First-principles data

| Compound | Symmetry | Case | experiment | Theory | Volume [Å³/atom] |
|---|---|---|---|---|---|
| ZnSnF6 | Pm | +1% biaxial strain in the (100) plane | unstrained ZnSnF6 (R-3): volume 13.55 Å³/atom (diffraction) | SevenNet-0+D3(BJ) (machine-learned potential) | 13.3 |